DFT results

formula & symmetry & system & functional & remark & result & expt. \\
\hline
Zn$_{3}$MgO$_{4}$ & Amm2 & biaxially strained by -2.4% in the (010) plane & DFT (PBEsol) & - & cell parameter a 3.185 Å; cell parameter along the b axis 8.005 Å; unit-cell parameter c 7.604 Å; crystal density 4.872 g/cm³; mean nearest-neighbour (NN) spacing 1.927 Å; minimum first-shell coordination distance d$_{min}$ of Mg 1.913 Å & - \\
In$_{2}$TeSe & P4/mmm & - & DFT-LDA & - & arithmetic mean of the Voigt and Reuss shear moduli 9.31 GPa; E$_{VRH}$ 26.34 GPa; elastic stiffness c11 82.43 GPa; elastic stiffness c12 56.74 GPa; elastic stiffness c13 27.77 GPa; elastic stiffness c33 78.19 GPa & - \\
NbTiCSi & R3m & external pressure of 6 GPa & DFT (PBE) & - & electronic density of states near the Fermi level (within about 0.2 eV) 0.584 states/eV per atom; Fermi velocity averaged over the Fermi surface 4.248 10⁵ m/s & - \\
MoCrN$_{2}$ & P4/mmm & - & PET-OMat-S (machine-learned potential) & - & elastic stiffness c11 329.4 GPa; elastic stiffness c12 255.8 GPa; elastic stiffness c13 134.9 GPa; elastic stiffness c33 495.0 GPa; elastic stiffness c44 -4.19 GPa & - \\
AlInN$_{2}$ & P3m1 & - & DFT-LDA & - & arithmetic mean of the Voigt and Reuss shear moduli 75.53 GPa; E$_{VRH}$ 197.6 GPa; elastic stiffness c11 273.9 GPa; elastic stiffness c12 116.6 GPa; elastic stiffness c13 109.3 GPa & - \\
MoWTaN$_{3}$ & R3 & biaxially strained by +1.5% in the (0001) plane & r2SCAN meta-GGA & doubtful: the average over energy may be far from the value at the Fermi level itself, and can even change the other way & electronic density of states near the Fermi level (within about 0.2 eV) 0.490 states/eV per atom & - \\
VPtNi & C2/c & - & DFT (PBEsol) & - & mean atomic volume 12.7 Å^3/atom & - \\
TiZrPb$_{2}$O$_{6}$ & P4/mmm & external pressure of 2.5 GPa & r2SCAN+rVV10 & - & mean atomic volume 13.0 Å^3/atom & - \\
GaLiF$_{4}$ & R$\bar{3}$m & in the LiInF$_{4}$ lattice & HSE06@PBE & - & computed band gap 5.70 eV & - \\
cubic double perovskite ReCrSr$_{2}$O$_{6}$ & - & - & DFT (PBEsol) & doubtful & mean atomic volume 11.5 Å^3/atom & - \\
WTaS$_{3}$Se & - & 2D slab, uniaxial strain ε$_{yy}$ = -1%, y in-plane and ⊥ shortest lattice vector & PET-OMAD-S (machine-learned potential) & - & strain energy E$_{s}$ 0.926 meV atom⁻¹; in-plane uniaxial stress (+ tensile, − compressive) -0.984 N/m & - \\
SnZn$_{4}$SiO$_{8}$ & F$\bar{4}$3m & - & rigid-ion Morse (force field) & - & minimum optical phonon frequency ω$_{min}$ at the Γ point (imaginary modes negative) 113.2 cm⁻¹ & - \\
WMoO4 & P-6m2 & +0.5% uniaxial strain along [1-100] & PET-MAD-S 1.6+D3(BJ) (machine-learned potential) & - & minimum optical phonon frequency ω$_{min}$ at the Γ point (imaginary modes negative) 24.08 cm⁻¹ & - \\
PdIr$_{2}$ & I4/mmm & uniaxial [001] strain of -4.5% & DFT (PBE) & - & electronic density of states near the Fermi level (within about 0.2 eV) 1.224 states/eV per atom; strain energy E$_{s}$ 24.05 meV atom⁻¹; uniaxial normal stress (compression negative) -11.73 GPa & - \\
Ge$_{13}$C$_{3}$ & Cm & - & GFN1-xTB (tight binding) & doubtful: it relaxed to a cell whose proportions differ from the given one's by over 8% & K$_{0}$ 81 GPa & - \\
AlCuCl$_{4}$ & P$\bar{4}$2c & uniaxial [001] strain of +1% & HSE06 hybrid DFT & - & computed direct gap E$_{g}$,dir 4.656 eV & unstrained AlCuCl4 (P-42c): optical gap 4.39 eV (powder, diffuse reflectance) \\
In$_{2}$NP & P$\bar{6}$m2 & - & DFT-LDA & doubtful & electronic density of states near the Fermi level (within about 0.2 eV) 0.175 states/eV per atom & - \\
NaCl & - & - & DFT (PBE) & - & harmonic mean of the directional hole effective masses 1.367 m_e & - \\
AlN & P$\bar{6}$m2 & - & DFT (PBE) & - & computed direct gap E$_{g}$,dir 2.061 eV & AlN (F-43m): smallest direct gap 5.93 eV (film, spectroscopic ellipsometry) \\
MoZr$_{3}$C$_{4}$ & C2/m & uniaxial [001] strain of +1.5% & r2SCAN meta-GGA & - & electronic density of states near the Fermi level (within about 0.2 eV) 0.350 states/eV per atom; strain energy E$_{s}$ 3.536 meV atom⁻¹; uniaxial normal stress (compression negative) 6.299 GPa & - \\
Zn$_{2}$Mg$_{2}$SeTe$_{3}$ & Fmm2 & uniaxial [100] strain of -1% & r2SCAN meta-GGA & - & longest Zn bond length in the first coordination shell 2.671 Å; mean transverse strain ε$_{trans}$ 0.279 % & - \\
SnGe$_{3}$Se$_{4}$ & Cc & - & rev-vdW-DF2 & - & ΔE$_{f}$ -0.30 eV atom⁻¹ & - \\
Ba2TiMoO6 & Fm-3m & - & DFT (PBEsol) & - & K$_{0}$ 186 GPa & - \\
Sn$_{2}$TiS$_{5}$Se & P3m1 & - & GLLB-SC & - & harmonic mean of the directional hole effective masses 0.242 m_e & - \\
hexagonal NiTe & - & - & DFT (PBEsol) & - & minimum optical phonon frequency ω$_{min}$ at the Γ point (imaginary modes negative) 101.0 cm⁻¹ & - \\
SnSiGeO$_{6}$ & P2 & - & DFT (PBE) & - & conduction-band effective mass 0.49 m_e & - \\
ZnCd$_{2}$MgO$_{4}$ & P3m1 & biaxially strained by -0.5% in the (11$\bar{2}$0) plane & AM05 & - & harmonic mean of the directional hole effective masses 0.340 m_e & - \\
GaBP$_{2}$ & R3m & - & revPBE & - & harmonic mean of the directional hole effective masses 0.265 m_e & - \\
MoV$_{2}$WO$_{10}$ & - & 2D slab & HSEsol & - & largest local magnetic moment (spin contribution) 1.029 μB & - \\
nevskite (BiSe) & - & biaxially strained by +1% in the (0001) plane & GFN1-xTB (tight binding) & - & mean atomic volume 26.8 Å^3/atom & unstrained BiSe (Fm-3m): volume 26.87 Å³/atom (diffraction) \\
Ti$_{2}$SiO$_{6}$ & C2 & uniaxial [001] strain of -3% & AM05 & doubtful & harmonic mean of the directional hole effective masses 1.957 m_e; strain energy E$_{s}$ 2.826 meV atom⁻¹; uniaxial normal stress (compression negative) -1.264 GPa & - \\
ZrPtSe4 & - & sheet & r2SCAN meta-GGA & - & computed band gap 0.41 eV & - \\